DFT results

formula & symmetry & system & experiment & method & remark & result \\
\hline
ordered Cd0.75Zn0.25S & R-3m & at 8 GPa & - & GW (G0W0@r2SCAN) & - & calculated direct band gap 1.107 eV; median ħω of optical transitions 5.909 eV \\
CdIn2O4 & R3m & - & - & r2SCAN+D3(BJ) & - & calculated direct band gap 0.928 eV \\
C28H18N6 & P-1 & - & - & mTASK & - & calculated direct band gap 0.267 eV \\
Ag2Mo2O7 & P-1 & +2% biaxial strain in the (100) plane, other dimensions held & unstrained Ag2Mo2O7 (P-1): smallest direct gap = 2.71 eV (diffuse reflectance) & HSE06 & - & calculated direct band gap 3.626 eV; strain-induced change in total energy 3.171 meV/atom; ⟨σ_∥⟩ (tension positive) 1.743 GPa \\
Y2SeO6 & I-42m & - & - & evGW@r2SCAN & - & calculated direct band gap 7.542 eV \\
stishovite (SiO2) & P42/mnm & - & optical gap = 8.75 eV (single crystal, 290 K, optical absorption threshold) & TASK & - & calculated direct band gap 7.772 eV \\
ordered LaAl0.5In0.5O3 & R-3 & on the lattice of La2ScAlO6 & - & QSGW & - & calculated direct band gap 7.573 eV; median ħω of optical transitions 11.79 eV \\
Pb2HgZn2Te5 & R3m & on the lattice of Cd2HgZn2Te5 & - & HSE12 & - & calculated direct band gap 1.430 eV \\
C28H20N2O2S2 & P21/c & at 1.5 GPa & - & r2SCAN+rVV10 & - & calculated direct band gap 1.379 eV \\
scheelite LuLiF4 & - & - & band gap = 11.0 eV (scheelite) & r2SCAN & - & calculated direct band gap 8.092 eV \\
C7H13ClN2O5 & P21/c & +1.2% shear strain between [001] and [010] & - & PBE0 & doubtful: the cell may not be fully relaxed & calculated direct band gap 6.928 eV \\
alpha-cristobalite GeO2 & - & - & GeO2 (rutile, P42/mnm): band gap = 4.68 eV & PBEsol+D3(BJ) & - & calculated direct band gap 3.595 eV \\
Sr4Te3S & Pm-3m & - & - & HSE06@PBE & - & calculated direct band gap 2.695 eV \\
Ga3In3PSb5 & Pm & - & - & PBEsol0 & - & calculated direct band gap 1.068 eV \\
BiCd2AcO6 & R3 & -3.6% biaxial strain in the (0001) plane, other dimensions held & - & HSE06 & - & calculated direct band gap 2.629 eV; hole conductivity effective mass (directional harmonic mean) 2.496 m0; strain-induced change in total energy 44.53 meV/atom; ⟨σ_∥⟩ (tension positive) -13.70 GPa \\
RuCu2O2F4 & C2/m & - & - & HSE06 & - & calculated direct band gap 1.561 eV; median ħω of optical transitions 2.137 eV \\
Al2Zn2S2Se3 & P-3m1 & - & - & SCAN+rVV10 & - & calculated direct band gap 1.167 eV \\
C22H14N2O2S & C2/c & +0.8% biaxial strain in the (100) plane & - & PBE0-1/3 & - & calculated direct band gap 3.835 eV \\
C4H8Cl2N8Zn & P21/c & at 1.5 GPa & - & r2SCAN+D3(BJ) & - & calculated direct band gap 4.890 eV \\
F & R-3m & at 4 GPa & - & HSE06+D3 & doubtful: two programs disagree under rVV10 & calculated direct band gap 5.565 eV; hole conductivity effective mass (directional harmonic mean) 3.360 m0 \\
Sn2YLaSb2O12 & P31m & +2.25% biaxial strain in the (0001) plane, other dimensions held & - & HSE06 & - & calculated direct band gap 3.418 eV \\
TaLaO4 & I41/a & at 15 GPa & - & r2SCAN & - & calculated direct band gap 5.176 eV \\
InSbS2 & R3m & +1.5% biaxial strain in the (0001) plane, other dimensions held & - & LDA & - & calculated direct band gap 0.762 eV \\
CS2 & Cmce & +1.5% biaxial strain in the (010) plane & - & HSE06+D3 & - & calculated direct band gap 4.323 eV; strain-induced change in total energy 0.086 meV/atom; ⟨σ_∥⟩ (tension positive) 0.067 GPa \\